Calculated properties

When orthorhombic SrCrCoPdP₃ (Pnnm, no. 58) is calculated with r2SCAN meta-GGA, the ΔEf is -0.6 eV/atom.
When rhombohedral Au₅SbS₄ (R3, no. 146) is calculated with r2SCAN+rVV10, the ΔEf is 0.0 eV/atom.
When tetragonal Mg₃SnP₂Se₂ (P4/mmm, no. 123) is calculated with r2SCAN+rVV10, the ΔEf is -0.8 eV/atom.
When orthorhombic Pd₂O(SO₄) (Cmce, no. 64) is calculated with r2SCAN+rVV10, the ΔEf is -0.9 eV/atom.
We ran r2SCAN+rVV10 on monoclinic Ti₃NbP₅ (P2₁/m, no. 11) and found that its ΔEf is -1.1 eV/atom.
Experiment gives KFeO2 (Pbca) a formation enthalpy of -691 kJ/mol, or -1.79 eV/atom (298 K, thermochemical tables). We ran r2SCAN+U on orthorhombic KFeO₂ (Pbca, no. 61) and found that its ΔEf is -1.8 eV/atom.
When triclinic CrWF₇ (P1̄, no. 2) is calculated with r2SCAN+U+rVV10, the ΔEf is -2.8 eV/atom.
When orthorhombic V₆Fe₃B (Cmcm, no. 63) is calculated with r2SCAN meta-GGA, the ΔEf is -0.2 eV/atom.
We ran r2SCAN meta-GGA on cubic Mg₂RuIn₂ (Pn3̄m, no. 224) and found that its ΔEf is -0.2 eV/atom.
When monoclinic BaCaSn₂Sb₄ (P2₁/m, no. 11) is calculated with r2SCAN meta-GGA, the ΔEf is -0.6 eV/atom.
We ran DFT (PBEsol) on rhombohedral Ti₂Mn₄NiAl₃ (R3̄m, no. 166) and found that its ΔEf is -0.3 eV/atom.
As measured, NiCl2 (CdCl2 type, R-3m) has a formation enthalpy of -305.5 kJ/mol. When NiCl2 (Fd-3m) is calculated with r2SCAN+U+rVV10, the ΔEf is -1.0 eV/atom.